DFT results

In experiments on CN (Pnnm), a = 3.935 Å (single crystal, synchrotron single-crystal XRD, on the paper's own axes). orthorhombic CN in Pnnm, orthorhombic (-0.5% biaxial strain in the (010) plane) was studied in r2SCAN, where its lattice constant a equals 3.918 Å, its lattice constant b equals 5.310 Å, its lattice constant c equals 2.355 Å, its density equals 3.528 g/cm³, its mean distance to the nearest neighbour equals 1.423 Å and its shortest distance from N to its first shell of neighbours equals 1.423 Å.
Within vdW-DF-cx, orthorhombic Ni2Nb in Immm, orthorhombic (+2.4% biaxial strain in the (001) plane) (remark: doubtful: the differences between the cells may be largely numerical noise or rounding) is found to have a lowest optical phonon at the zone centre (negative if imaginary) of 149.4 cm⁻¹.
Within WC+SOC, tetragonal AlPd3 in P4/mbm, tetragonal is found to have a density of states within about 0.4 eV of the Fermi level of 0.625 states/eV per atom.
Within r2SCAN, LuScAu2O6 in P2/m is found to have a shortest distance from O to its first shell of neighbours of 1.958 Å and a longest distance from O to its first shell of neighbours of 2.126 Å.
rhombohedral GaRh2Ba in R-3m, rhombohedral was studied in rev-vdW-DF2, where its density of states within about 0.2 eV of the Fermi level equals 0.736 states/eV per atom and its mean Fermi velocity equals 3.540 10⁵ m/s.
TaNbWZn in I4/mmm was studied in PBEsol, where its longitudinal speed of sound in a polycrystal equals 4.937 km/s, its transverse speed of sound in a polycrystal equals 2.625 km/s and its elastic Debye temperature equals 345.8 K.
Within LDA, Be4CdTe5 in I-4m2 is found to have a hole mass (harmonic mean over directions) of 0.307 m_e.
Within PET-MAD-S 1.6+D3(BJ) (machine-learned potential), SrCa2NAs in P4/mmm is found to have a bulk modulus of 62 GPa.